* HfZrSiGe in Pm, on the lattice of HfTiSiGe: GGA-PBE calculated band gap 0.0 eV
* Nb1 O9 Sr3 Zr2 in P3̄m1, under uniaxial strain of +2.25% in the [112̄0] direction: GGA-PBE calculated band gap 0.0 eV
* Nb1 Re1 S2 Se2 in P6̄m2, -1.5% (0001) biaxial strain: PBE+D3(BJ) calculated band gap 0.0 eV
* HfZrS4, sheet: PBE0@PBE calculated band gap 2.9 eV
* Zn2SeTe in P-4m2: HSE06@PBE calculated band gap 1.9 eV [experimental value: ZnSe0.5Te0.5 (alloy, F-43m): band gap 2.3 eV]
* In3 Ni4 Si3 in Pm: LDA calculated band gap 0.0 eV
* alpha-Si3N4 in P31c: GGA-PBEsol calculated band gap 4.5 eV [experimental value: optical gap 5.6 eV (powder, diffuse reflectance edge)]
* ordered Ga₀.₅Al₁.₅O₃ in R3, under uniaxial strain of +3% in the [0001] direction: GW (G₀W₀@PBE) calculated band gap 7.1 eV [experimental value: Ga0.5Al1.5O3 (alloy, R-3c): band gap 7.88 eV (film, XPS energy-loss onset)]